With r²SCAN, we obtain for a (103)-oriented LaPd2Ga2 surface in P4/nmm a surface energy of 1.14 J/m². With r²SCAN, we obtain for a (118)-oriented Zn4BeS5 surface in I-4m2 a surface energy of 0.70 J/m². Calculations on a (310)-oriented Bi2(TeO4)(TeO3)2 surface in C2/c with r²SCAN yield an ionization potential of 6.76 eV. With r2SCAN+DMFT at 600 K, we obtain for AgPbF6 in P-1 a share of one kind of magnetic ion in the states at the poorer edge of the gap by DMFT of 36 %. Calculations on Ca2Cu2Si in C2/c with r²SCAN yield a bulk modulus of 61 GPa. Calculations on wurtz-kesterite Ag2ZnSiS4 with r²SCAN yield a shear modulus of 20 GPa and a Young's modulus of 56 GPa. With r²SCAN, we obtain for the (102) surface of Ta5GaB2 in I4/mcm a work function of 4.26 eV. Calculations on NaPd3H2 in P4/mmm with r²SCAN yield a shear modulus of 39 GPa and a Young's modulus of 105 GPa. Calculations on CuZn2AlSe4 in I-42m with HSE06's gap, shifted by Allen-Heine-Cardona theory (r2SCAN) and a learned potential's expansion (of a structure that only it relaxed) yield a band gap at 300 K, with r2SCAN's phonons of 2.09 eV. With r2SCAN+rVV10, we obtain for La2NiGa in Amm2 a density of 6.84 g/cm³, an energy above competing phases of 54 meV/atom, a cohesive energy of 4.53 eV/atom and a states at Fermi level of 0.97 per eV per atom. Calculations on rock-salt lead polonide with r2SCAN+rVV10 yield a net moment of 0.00 μB per atom. Calculations on Ca3Pt4Ge4 in Immm with r²SCAN yield a density of 9.57 g/cm³, an energy above competing phases of 79 meV/atom, a cohesive energy of 4.88 eV/atom and a states at Fermi level of 0.42 per eV per atom. Calculations on Cs2AgAlF6 in Fm-3m with r²SCAN yield a density of 5.20 g/cm³, an energy above competing phases of -21 meV/atom and a cohesive energy of 4.37 eV/atom. With r²SCAN, we obtain for a (110)-oriented antiperovskite rubidium auride oxide surface a surface energy of 0.23 J/m². With diffusion Monte Carlo on cohesion (with LDA's fixed nodes), we obtain for breyite (calcium metasilicate) in P-1 a cohesive energy by diffusion Monte Carlo of 6.29 eV per atom. With r²SCAN, we obtain for wurtzite ZnO in P63mc a calculated band gap of 1.24 eV. Experiment gives it a band gap of 3.2 eV (300 K). With derived from diffusion Monte Carlo on cohesion (with LDA's fixed nodes) and from the RPA on formation and cohesion (on r2SCAN's orbitals), we obtain for Sr2TeF2 in I4/mmm a shortfall of the RPA's cohesive energy of 0.23 eV per atom. With a photovoltaic cell's simulation (drift-diffusion, with HSE06's gap and AMSET on r2SCAN+U's bands), we obtain for Ti2SnO6 in Pbcn (light: sun, lifetime: 1, gap: HSE06, bands: semilocal) a cell efficiency in sunlight of 0 %. Calculations on Ba3Ca2Si2N6 in C2/c with HSE06 yield a calculated least direct gap of 2.77 eV. Calculations on Cu2FeO2(BO3) in P21/c with r2SCAN+U yield a volume of 9.9 Å³ per atom. With PBEsol+DMFT at 600 K with a fixed double counting, we obtain for ZrAl3-type MnPd3 a magnetic ions' share of the states at the poorer edge of the gap by DMFT, taken as 0 if there is no gap or a wide band sets it of 0.00 %. Calculations on the (11-20) surface of BiScO3 in R3c with r²SCAN (remark: perhaps lowered by a distortion) yield a surface energy of 1.09 J/m². Calculations on a (20-21)-oriented ScCuSi surface in P-62m with r²SCAN yield a work function of 4.05 eV. With the RPA on the volume (on r2SCAN's orbitals), we obtain for BaMn2O3 in Immm a volume by the RPA of 14.21 Å³ per atom. As measured, it has a volume of 14.23 Å³/atom (diffraction).